Formula & Space group & Case & Method & Average volume per atom [Å^3/atom] & measured \\
\hline
WMoN2 & P63/mmc & - & rev-vdW-DF2 & 10.1 & - \\
GeTa4C4Sn & Imm2 & - & MACE-MPA-0 (machine-learned potential) & 16.3 & - \\
Cr3GaB4 & Pmmm & - & LDA & 8.3 & - \\
trigonal ZrTa$_2$N$_3$ (zirconium tantalum nitride) & P$\bar{3}$m1, #164 & - & optB88-vdW & 11.2 & - \\
hexagonal intermetallic YCo$_5$ & P6/mmm, #191 & -1.5% [0001] uniaxial strain & SevenNet-0 (machine-learned potential) & 13.8 & unstrained YCo5 (P6/mmm): volume = 14.06 Å³/atom (diffraction) \\
Co2Pd & P-3m1 & +1.5% uniaxial strain along [0001] & MEAM (force field) & 12.5 & - \\
ZnAg₂GeS₄ & I-4, no. 82 & -0.75% isotropic strain within the (001) plane & PET-OMat-S (machine-learned potential) & 22.0 & - \\
trigonal ordered GaSe$_{0.5}$S$_{0.5}$ & P$\bar{3}$m1, #164 & P$\bar{3}$m1-type order, 0% pairs of dissimilar atoms & MACE-MPA-0+D3(BJ) (machine-learned potential) & 23.5 & - \\
h-BN & P63/mmc & +1.5% uniaxial strain along [1-100] & r²SCAN+rVV10 & 9.0 & unstrained BN (P63/mmc): volume = 9.04 Å³/atom (diffraction) \\
monoclinic GaTaSe$_4$ (gallium tantalum selenide) & P2/m, #10 & - & PBE+D3(BJ) & 22.4 & - \\
monoclinic ordered In$_{1.5}$Al$_{0.5}$O$_3$ & Cm, #8 & at a pressure of 4 GPa & PBE & 12.8 & - \\
paraelectric LiNbO$_3$ & R$\bar{3}$c, #167 & biaxial ε$_∥$ = +1%, (0001) plane & SevenNet-0 (machine-learned potential) & 11.3 & unstrained LiNbO3 (R-3c): volume = 10.29 Å³/atom (diffraction) \\